DFT results

Ni3TeO6 [R3]
functional: rVV10
formation energy: -0.98 eV/atom
experimental value: formation enthalpy -1265 kJ/mol (powder, 298 K, transpiration vapour pressure)

europium palladium silicide EuPd$_2$Si$_2$ [I4/mmm]
functional: r2SCANh
remark: the same as without the splitting, since it is a metal in r²SCANh
highest zone-center phonon frequency with LO-TO splitting: 360 cm⁻¹

pyrite-type ZnS$_2$, single point on the r2SCAN geometry
functional: G0W0@r2SCAN, plus r2SCAN's shift by spin-orbit coupling
calculated minimum direct energy gap: 3.10 eV

zinc-blende CuCl
functional: RPBE
elastic constant C$_{33}$: 45.9 GPa
elastic constant C$_{44}$: 16.6 GPa
elastic constant C$_{66}$: 16.6 GPa
experimental value: C44 15.35 GPa (sphalerite)

AgAlTe2 [I-42d]
functional: hybrid DFT (HSE06)
lattice constant a: 6.376 Å
lattice parameter c: 12.106 Å
experimental value: a = 6.309, c = 11.85 Å (chalcopyrite, 298 K)

GaSm$_4$SbS$_9$ [Aea2]
functional: RPBE
formation energy: -1.48 eV/atom

terbium vanadium oxide TbVO$_4$ [I4$_1$/amd]
functional: DFT (r2SCAN)
shear modulus (isotropic average): 52.9 GPa
isotropic modulus of elasticity E: 141 GPa
Poisson's ratio of a randomly oriented polycrystal: 0.335
elastic constant C$_{11}$: 260 GPa
elastic constant C$_{12}$: 48.9 GPa
elastic constant C$_{13}$: 89.2 GPa
experimental value: C11 240 GPa, C12 55 GPa

PbFeO$_4$B [Pnma]
functional: vdW-DF-cx
mean atomic volume: 12.1 A^3/atom
experimental value: volume 12.43 Å³/atom (diffraction)

wurtzite GaN [P63mc]
functional: hybrid DFT (HSE06)
remark: of the electrons alone, at long wavelengths
index of refraction (n): 2.26
birefringence δ: 0.0305
experimental value: refractive index 2.3 (wurtzite, 300 K)

antifluorite Rb$_2$O
functional: revPBE
formation energy: -0.77 eV/atom
experimental value: formation enthalpy -339 kJ/mol (298 K, Kubaschewski thermochemical tables)

SiI4 [Pa-3]
functional: rev-vdW-DF2
lattice constant a: 11.817 Å
experimental value: a = 12.01 Å (cubic)

AuCu3-type Pt$_3$Y
functional: DFT (PBEsol)
formation energy: -0.99 eV/atom
experimental value: formation enthalpy -347.6 kJ/mol (direct synthesis calorimetry)